Simulation summary

monoclinic Bi2Sb2Se3Te3 [Cm] (pressure: 1.5 GPa) was studied in vdW-DF-C09 (remark: doubtful: the gap is so narrow that the bands may be crossed or inverted), where its computed E_gap equals 0.14 eV.
tetragonal ZrSi5N8 [I-4] (uniaxial [100] strain of +1.6%) was studied in HSE06@PBE, where its computed E_gap equals 4.34 eV.
trigonal MoSn2S3Se3 [P3m1] (pressure: 0.5 GPa) was studied in DFT (r2SCAN), where its computed E_gap equals 0.00 eV.
proustite Ag3AsS3 (uniaxial [0001] strain of +3%) was studied in DFT (LDA), where its computed E_gap equals 0.71 eV. Measurements on unstrained Ag3AsS3 (proustite, R3c) find a band gap of 1.85 eV (powder, diffuse reflectance spectroscopy).
Al3As2Sb [P3m1] was studied in PBE0@PBE, where its computed E_gap equals 1.94 eV.
delafossite CuInO2 (biaxial ε_∥ = +2.25%, (0001) plane) was studied in PBE0, where its computed E_gap equals 2.18 eV.
Within HSE06@PBE, orthorhombic MgZnCl4 [Cmmm] is found to have a computed E_gap of 4.71 eV.
cubic AgCu2Al [F-43m] (pressure: 6 GPa) was studied in DFT (r2SCAN), where its computed E_gap equals 0.00 eV.
monoclinic In2GaAlP4 [Cm] was studied in HSE06@PBE, where its computed E_gap equals 2.00 eV. Measurements on Al0.25Ga0.25In0.5P (alloy, F-43m) find a band gap of 2.25 eV (disordered alloy, at direct-indirect crossover composition).
Within DFT-PBE, monoclinic WMoN2 [C2/m] (uniaxial [010] strain of -0.5%) is found to have a computed E_gap of 0.00 eV.
orthorhombic In4GaP5 [Imm2] (uniaxial [001] strain of -3.6%) was studied in DFT (LDA), where its computed E_gap equals 0.63 eV. As measured, unstrained Ga0.2In0.8P (alloy, F-43m) has a band gap of 1.54 eV (single crystal, 300 K, direct, absorption).
cotunnite HfO2 (biaxial ε_∥ = -2%, (010) plane) was studied in HSE06@PBE, where its computed E_gap equals 5.54 eV. Experiment gives unstrained HfO2 (monoclinic, P21/c) a band gap of 5.31 eV (powder, 300 K, diffuse reflectance).
Within DFT-PBEsol, trigonal SnGeSi2O8 [P3m1] is found to have a computed E_gap of 2.61 eV.
ε-InSe [P-6m2] (+2% biaxial strain in the (0001) plane) was studied in DFT (LDA), where its computed E_gap equals 0.00 eV. Measurements on unstrained InSe (P-6m2) find a band gap of 1.31 eV (4 K, near-band-edge photoluminescence peak).
orthorhombic In3GaPAs3 [Pmm2] was studied in PBEsol+D3, where its computed E_gap equals 0.00 eV.
cubic ZnS (biaxial ε_∥ = +0.5%, (001) plane) was studied in DFT-PBEsol, where its computed E_gap equals 2.04 eV. In experiments on unstrained ZnS (sphalerite, F-43m), the band gap is 3.6 eV (at Γ).